First-principles data

When Cu3CsTe2 (C2/m) is calculated with r2SCAN+rVV10, the formation energy from the elements is -0.41 eV per atom.
We ran r2SCAN+U+rVV10 on V2OBr4 (C2/c) and found that its calculated Eg (direct) is 1.35 eV.
We ran DFT-r2SCAN on BiCaLi (F-43m) and found that its total magnetic moment per atom is 0.00 Bohr magnetons per atom.
When Al2TlTeBr5 (P-1) is calculated with HSEsol, the volume per atom is 37.1 Å^3/atom.
When AsOCl3 (P21/m) is calculated with rev-vdW-DF2, the volume per atom is 29.7 Å^3/atom.
When Ni9CeSi4 (I4/mcm) (compare: elements) is calculated with DFT-PBEsol, the volume V from the PBE functional revised for solids (PBEsol) is 12.03 Å^3/atom, the PBEsol formation enthalpy ΔHf at 0 K is -0.636 eV per atom and the PBEsol max. site moment is 0.00 μB. In experiments on it, the volume is 12.59 Å³/atom (diffraction).
We ran DFT-r2SCAN on wurtzite-derived Mg2PN3 and found that its calculated density is 3.12 g cm⁻³, its E_hull (compound itself excluded from the hull) is -244 meV/atom and its E_coh per atom is 4.65 eV per atom.
When PdZnCs2F6 (Fm-3m) is calculated with DFT-r2SCAN, the volume per atom is 15.9 Å^3/atom.